Cr3PdN (R-3m), point defect Sn(Pd), 1 in 7; DFT-HSE06 (remark: not the ground state; doubtful); near-Fermi-level density of states (DOS, window half-width ≈ 0.4 eV): 0.634 states/eV per atom
CsPbTlCl6 (P312), (11-20) face, 14.4 Å film; DFT-r2SCAN; surface energy: 0.1 J m-2
Ti2Pd3Au4 (C2/m); PET-MAD-S 1.6 (machine-learned potential); ΔEf: -0.5 eV atom⁻¹
CaZrP2 (R3m), (11-20) face, 3.8 Å film; PET-OMAD-S (machine-learned potential); surface energy: 0.9 J m-2
ZrSeTe (Cm); r2SCAN+D3(BJ); a-axis lattice constant: 14.73 Å; b lattice parameter: 3.881 Å; lattice constant c: 13.48 Å
ZrTaSnSe6 (Cm); HSE06+D3(BJ); theoretical band gap: 0.0 eV
Sr2InAu3Sn4 (P-4m2); optPBE-vdW; theoretical band gap: 0.0 eV
Co8Pt (I4/mmm); EAM (force field); V/N: 11 Å³ per atom
IrNiSe4 (C2/m); r2SCAN+D3(BJ); near-Fermi-level density of states (DOS, window half-width ≈ 0.4 eV): 0.410 states/eV per atom
barium zinc oxysulfide (BaZnOS) (P3m1), (11-20) face, 6.0 Å film; DFT-HSE06; average nearest-neighbor distance ⟨dNN⟩: 2.130 Å; slab thickness between the outermost nuclei: 4.174 Å; minimum interatomic distance: 1.838 Å
neptunium dioxide (NpO2) (Fm-3m), (110) face, 9.4 Å film; DFT-HSE06; EA: 1.7 eV
V9Mo (C2/m); DFT-r2SCAN; V/N: 14 Å³ per atom
TiPt2SSe5 (P3m1); rev-vdW-DF2; near-Fermi-level density of states (DOS, window half-width ≈ 0.4 eV): 0.234 states/eV per atom
HfPtNiZn (I-4m2), (100) surface, 9.9 Å film; DFT-PBEsol; theoretical band gap: 0.0 eV
TaPdNiTe3 (P21/m), 2D slab, 1 layer; DFT (LDA); near-Fermi-level density of states (DOS, window half-width ≈ 0.2 eV): 0.363 states/eV per atom
Ta5Mo (P4/mmm), (110) face, 6.9 Å film; DFT-HSE06 (remark: doubtful: it includes the strain energy of another functional's geometry); surface energy: 2.8 J m-2
CaAu2AgAl2 (P-3m1); DFT-r2SCAN; near-Fermi-level density of states (DOS, window half-width ≈ 0.2 eV): 0.345 states/eV per atom
ordered SrSe0.8Te0.2 (I4/m), point defect Sb(Se), 1 in 16; DFT-HSE06; theoretical maximum gap around the Fermi energy: 1.315 eV; theoretical energy separation between the highest filled and lowest empty states: 0.878 eV; net spin magnetization integrated over the cell: 1 μ_B; largest local spin magnetic moment μ_spin: 0.530 μ_B
Zr2Ta3C5 (I4/mmm), neutral point defect Va(Ta) (site 2 of 2), 50-atom cell; DFT-r2SCAN; near-Fermi-level density of states (DOS, window half-width ≈ 0.4 eV): 0.226 states/eV per atom
Bi2Sb2STe5, neutral point defect Va(Te) (site 3 of 5) in a sheet, 20-atom cell; DFT-PBEsol (remark: doubtful); valence band maximum below the vacuum level: 4.8 eV
Sr4Ni4Sb3AsN2 (P1); WC; near-Fermi-level density of states (DOS, window half-width ≈ 0.4 eV): 0.599 states/eV per atom
In3GaTe3S (Cm), neutral S vacancy, 32-atom cell, from the pure elements; DFT-r2SCAN; formation energy: 2.2 eV
Cs2NaTiCl6, slab cut parallel to the (110) plane, about 11 Å thick; DFT-r2SCAN; net magnetic moment μ: 0.1 Bohr magnetons per atom
lanthanum vanadate (LaVO4) (P21/c), point defect Ru(V), 1 in 4; DFT-HSE06; theoretical maximum gap around the Fermi energy: 2.092 eV; theoretical energy separation between the highest filled and lowest empty states: 2.092 eV; net spin magnetization integrated over the cell: 1 μ_B; largest local spin magnetic moment μ_spin: 0.530 μ_B; vs observed: undoped LaVO4 (monoclinic monazite, P21/c): band gap 3.5 eV (powder)
LaAu2Ag2 (I4/mmm), (100) face, 8.0 Å film; r2SCAN+SOC (remark: doubtful); near-Fermi-level density of states (DOS, window half-width ≈ 0.2 eV): 0.448 states/eV per atom
Ba4Al3InSn4H4 (P3m1); vdW-DF-C09 (remark: doubtful: it includes the strain energy of another functional's geometry); excess enthalpy over a mechanical mixture of P3m1 BaInSnH and P3m1 BaAlSnH: 1.245 meV/atom
ordered Ta0.5Nb0.5W7 (Cmmm), neutral point defect Ta(W) (site 4 of 6), 32-atom cell, from the pure elements; PET-OMAD-S (machine-learned potential); formation energy: -0.3 eV
Hg4N2ICl (P63/mmc); PET-OMat-S (machine-learned potential); VRH shear modulus G: 15.42 GPa; polycrystalline Young's modulus (Hill): 41.63 GPa; C11: 64.19 GPa; C12: 31.23 GPa; C13: 35.27 GPa; C33: 90.06 GPa
TlMnAlF6 (P312), neutral point defect He(i), 27-atom cell, from the pure elements; DFT-r2SCAN; formation energy: 0.1 eV
Ga2Al2AsSb3 (Cm), (010) face, 8.5 Å film; PET-MAD-S 1.6 (machine-learned potential); surface energy: 0.6 J m-2
RbLiTeCl6 (P312), neutral point defect Rb(i), 27-atom cell; DFT-r2SCAN; maximum host-atom displacement: 0.400 Å
Ti2Ru3Ga (P-3m1); rev-vdW-DF2; near-Fermi-level density of states (DOS, window half-width ≈ 0.4 eV): 0.563 states/eV per atom